DFT results

α-Ti (P63/mmc), at 2 GPa
functional: GFN1-xTB (tight binding)
mean atomic volume: 18 Å^3/atom
measured: Ti (P63/mmc) at ambient pressure: volume 17.66 Å³/atom (diffraction)

antifluorite Rb2S (Fm-3m)
functional: PET-OMAD-S (machine-learned potential)
mean atomic volume: 38 Å^3/atom
measured: volume 37.31 Å³/atom (diffraction)

Li3CuF6 (P21/c)
functional: SevenNet-0 (machine-learned potential)
mean atomic volume: 10 Å^3/atom

CoFe (No. 65)
functional: optB88-vdW
mean atomic volume: 11 Å^3/atom
measured: CoFe (Pm-3m): volume 11.66 Å³/atom (diffraction)

K2TiWO6 (Amm2)
functional: SevenNet-0 (machine-learned potential)
mean atomic volume: 13 Å^3/atom

rutile nickel fluoride (No. 136), (001) biaxial strain, ε = +1.2%
functional: PET-OMat-S (machine-learned potential)
mean atomic volume: 12 Å^3/atom
measured: unstrained NiF2 (P42/mnm): volume 11.11 Å³/atom (diffraction)

CaMnF4 (No. 140), (001) biaxial strain, ε = +2.4%
functional: SevenNet-l3i5 (machine-learned potential)
mean atomic volume: 14 Å^3/atom

Y3ScCu4 (No. 229), (001) biaxial strain, ε = -3%
functional: DFT-LDA
mean atomic volume: 18 Å^3/atom

bromine trifluoride (BrF3) (No. 36), (001) biaxial strain, ε = +0.5%
functional: vdW-DF-C09
remark: doubtful: it relaxed to a cell whose proportions differ from the given one's by over 8%
mean atomic volume: 15 Å^3/atom
measured: unstrained BrF3 (Cmc21): volume 16.07 Å³/atom (diffraction)

CdZn3S4 (No. 156), +2.4% strain applied along the [1-100] axis
functional: Stillinger-Weber (force field)
mean atomic volume: 21 Å^3/atom

Nb5C2N3 (No. 166)
functional: PET-OMAD-S (machine-learned potential)
mean atomic volume: 11 Å^3/atom

In2BSb3 (No. 119)
functional: DFT-LDA
mean atomic volume: 27 Å^3/atom